Computed values

SrTiPt2Ga2 in Imm2 / DFT (PBE) / lattice parameter a: 3.791 Å / b: 8.602 Å / c-axis length: 7.384 Å / crystal density: 9.173 g cm⁻³ / average nearest-neighbor distance: 2.687 Å / shortest center-to-vertex distance in the Sr coordination polyhedron: 3.143 Å
Ba2ScNbO6 in P4/mmm, +1% strain applied along the [110] axis / DFT (PBE) / strain-induced change in total energy: 0.982 meV per atom / uniaxial stress (tension positive): 2.334 GPa
α-GaN, ε_biax = +1.2% in the (11-20) plane / DFT (PBE) / strain component in the direction normal to (11-20): -0.659 %
Ta2MoVC4 in C2/m / MACE-MPA-0 (machine-learned potential) / bulk modulus: 344 GPa
HfScW2Mo2 in Imm2 / DFT-LDA / calculated energy band gap: 0.00 eV
WO3 in P4/nmm / DFT (PBE) / mean atomic volume: 14.2 A^3/atom; vs experimental value: volume = 13.83 Å³/atom (diffraction)
ordered InSb0.75As0.25 in P3m1 / DFT (PBEsol) / crystal density: 5.658 g cm⁻³ / average nearest-neighbor distance: 2.750 Å / lattice parameter a: 4.525 Å / c-axis length: 14.89 Å / mean bond length between the Sb site and its 4 nearest neighbours: 2.804 Å
TiCrC in P3m1 / optB88-vdW / E_f: -0.39 eV per atom
Ta4GaTe4Se4 in F-43m / r2SCAN meta-GGA / mean atomic volume: 25.3 A^3/atom; vs experimental value: volume = 24.51 Å³/atom (295 K, diffraction)
Sc2BiSbSe4Te2, ultrathin sheet, biaxial in-plane strain ε = +2% / DFT (PBEsol) (remark: doubtful) / VBM depth below vacuum: 4.75 eV
In4Se3 in R-3m / rev-vdW-DF2 / mean atomic volume: 26.6 A^3/atom
ordered Ta0.5Nb0.5Co2 in P-3m1, ε_biax = +2% in the (0001) plane / WC / net magnetization: 0.41 μB/atom
Sr2HfSnO6 in I4/m / r2SCAN meta-GGA / crystal density: 7.018 g cm⁻³ / average nearest-neighbor distance: 2.171 Å / lattice parameter a: 5.717 Å / c-axis length: 8.230 Å / mean bond length between the Sn site and its 6 nearest neighbours: 2.057 Å
CdAs in Fm-3m / BLYP (remark: doubtful: it includes the strain energy of another functional's geometry) / E − E(Pbca): 239.7 meV per atom
ZrNbN2 in P4/mmm / PET-OMat-S (machine-learned potential) (remark: without LO-TO splitting) / top zone-centre optical mode: 468 cm-1
IrAgGa6 in P-6m2, 4 GPa / optB88-vdW / density of electronic states g(E) within roughly 0.2 eV on either side of the Fermi level: 0.389 states/eV per atom
WTeMo2O12 in P4, ε_biax = -0.75% in the (100) plane / DFT (PBEsol) (remark: doubtful) / m_e*: 0.22 m₀
PtCuAl4 in P4/mmm / SevenNet-l3i5 (machine-learned potential) / E_f: -0.41 eV per atom
ordered InP0.5Sb0.5 in P3m1 / r2SCAN meta-GGA / mean atomic volume: 30.3 A^3/atom
Si2CGe in R3m / PET-OMat-S (machine-learned potential) / mean atomic volume: 15.3 A^3/atom
CoAl in R-3m, NM calculation / DFT-LDA / density of electronic states g(E) within roughly 0.4 eV on either side of the Fermi level: 1.086 states/eV per atom
Cu2MnGaSe4 in I-4, ε_biax = -0.8% in the (001) plane / DFT (PBE) / mean atomic volume: 22.4 A^3/atom
ordered Ba0.5Ca0.5AuSi in Pmm2, -3% strain applied along the [001] axis / DFT (PBEsol) / mean atomic volume: 24.1 A^3/atom
PbTiN2 in R-3m, 8 GPa / DFT (PBE) / relative volume variation: -4.549 %